SnSi5C6 (No. 156), +2.4% [0001] uniaxial strain
functional: PBE
unit cell dimension a: 3.171 Å
cell parameter along the c axis: 16.05 Å
volumetric mass density: 3.937 g cm⁻³
nearest-neighbor distance averaged over all atoms: 1.934 Å
shortest C–neighbor distance in the first coordination shell: 1.876 Å
distance from carbon to the furthest atom in its first coordination sphere: 2.074 Å

SnGeSe2, sheet
functional: rev-vdW-DF2
remark: doubtful
ionization potential: 5.11 eV

GeSi3C3Sn (C2), +4.5% biaxial strain in the (001) plane
functional: LDA
calculated minimum direct energy gap: 0.400 eV

defect chalcopyrite ZnGa2S4, (001) in-plane biaxial strain of -1%
functional: AM05
electron effective mass m*: 0.23 m_0

Zn2HfGeO6 (R3)
functional: PBEsol
volume per atom: 10.5 Å³ per atom

Ba3HfTi2O9 (No. 38)
functional: MACE-MPA-0+D3(BJ) (machine-learned potential)
heat of formation: -3.42 eV per atom

Al4TeSe2S, two-dimensional structure, biaxial in-plane strain ε = +6%
functional: LDA
strain energy per atom: 54.70 meV atom⁻¹
avg. in-plane σ2D (tension > 0): 4.356 N/m

CuCo7 (No. 35)
functional: PBE
average DOS within approximately ±0.2 eV of the Fermi level: 0.956 states/eV per atom
DOS spin polarization near EF: -68.88 %
highest spin moment of any atom: 1.757 Bohr magnetons

TaVS5 (No. 107), external pressure of 2 GPa
functional: SevenNet-l3i5 (machine-learned potential)
volume per atom: 30.7 Å³ per atom

PtPd2NiSi4 (No. 6)
functional: PET-OMat-S (machine-learned potential)
K0: 153 GPa

Pt5HgP (No. 123), (001) in-plane biaxial strain of +2.4%
functional: SevenNet-l3i5 (machine-learned potential)
strain energy per atom: 14.12 meV atom⁻¹
mean in-plane stress σ∥ (positive = tensile): 5.513 GPa

bcc Ti
functional: PBE
volume per atom: 17.2 Å³ per atom
observed: volume = 17.68 Å³/atom (298 K, diffraction)

CsCu2Br3 (Cmcm), -3.6% biaxial strain in the (001) plane
functional: PBE0+D4
calculated band-gap energy: 4.06 eV
observed: unstrained CsCu2Br3 (Cmcm): optical gap = 3.89 eV (powder, photoluminescence excitation peak at room temperature)

Sr2MnReSb4 (No. 119)
functional: PET-OMat-S (machine-learned potential)
volume per atom: 26.9 Å³ per atom

NbWGe2Si2 (No. 8), (001) in-plane biaxial strain of +2%
functional: PBEsol
volume per atom: 15.1 Å³ per atom

ScInSiGeO7 (No. 1), (001) in-plane biaxial strain of -1.2%
functional: SevenNet-0 (machine-learned potential)
volume per atom: 12.5 Å³ per atom

HfSe2, two-dimensional structure, biaxial in-plane strain ε = +1%
functional: MACE-MPA-0 (machine-learned potential)
strain energy per atom: 1.925 meV atom⁻¹
avg. in-plane σ2D (tension > 0): 0.724 N/m

KZnP (P63/mmc)
functional: revPBE
remark: without LO-TO splitting
highest phonon wavenumber at q = 0 (without LO–TO splitting): 295 cm⁻¹

1T'-TaTe2
functional: PBE+D3(BJ)
shortest Ta–neighbor distance in the first coordination shell: 2.671 Å
distance from tantalum to the furthest atom in its first coordination sphere: 2.892 Å

Ba2LaAg5Te6 (No. 12)
functional: MACE-MPA-0 (machine-learned potential)
volume per atom: 31.9 Å³ per atom

Y3Ni6Al2 (No. 229)
functional: PBE
net spin moment: 0.00 Bohr magnetons per atom

Ti3Co3Ge2Si (No. 174)
functional: PBEsol
unit cell dimension a: 6.033 Å
cell parameter along the c axis: 3.726 Å
volumetric mass density: 6.982 g cm⁻³
nearest-neighbor distance averaged over all atoms: 2.397 Å
shortest Ti–neighbor distance in the first coordination shell: 2.558 Å
distance from titanium to the furthest atom in its first coordination sphere: 2.677 Å

BiGaPAs (No. 156), keeping the InGaPAs lattice
functional: r2SCAN+D3(BJ)
remark: doubtful
average DOS within approximately ±0.2 eV of the Fermi level: 0.265 states/eV per atom
mean carrier speed at the Fermi energy: 5.543 10⁵ m/s

GaAl2P3 (No. 44)
functional: PBEsol
remark: doubtful
electron effective mass m*: 0.33 m_0